Simulation summary

According to PBEsol, Cs2CaSnO4 (space group P1) has a cell volume per atom of 17.3 Å³/atom.
According to MACE-MPA-0 (machine-learned potential), EuF3 (space group P63/m) has a cell volume per atom of 14.8 Å³/atom. When EuF3 (Pnma) is measured, the volume is 12.74 Å³/atom (diffraction).